Computed values

With MACE-MPA-0 (machine-learned potential), we obtain for hexagonal CdNiCs6O2 [P-6m2, No. 187] ((10-10) biaxial strain, ε = -1%) an average volume per atom of 49 Å3/atom. Calculations on NiAs-type MoN [P6_3/mmc, No. 194] (+2.25% shear deformation between [1-100] and [11-20]) with DFT (PBE) yield an electronic density of states near the Fermi level (within about 0.2 eV) of 0.469 states/eV per atom and an average Fermi velocity of 7.027 10⁵ m/s. Calculations on cubic Nb2Mn2O7 [Fd-3m, No. 227] with PBE+U yield a total magnetic moment per atom of 0.0 μ_B/atom. With revPBE, we obtain for B2 TiPt [Pm-3m] an average volume per atom of 16 Å3/atom. Experimentally, it has a volume of 16.26 Å³/atom (diffraction). Calculations on rhombohedral V3FeO7 [R-3, No. 148] with PBE+U yield an average volume per atom of 12 Å3/atom. Calculations on rhombohedral Zn3CdSSe3 [R3m, No. 160] (uniaxial strain ε = -2% along [1-100]) with Stillinger-Weber (force field) yield an elastic strain energy of 2.893 meV/atom and a tension-positive uniaxial stress of -2.020 GPa. Calculations on Ge4SSe3 [Pm] with rev-vdW-DF2 yield an average volume per atom of 23 Å3/atom. With r2SCAN+rVV10, we obtain for Ba3FeN3 [P63/m] (-4.5% biaxial strain in the (0001) plane) a highest spin magnetic moment among all atomic sites of 1.706 Bohr magnetons.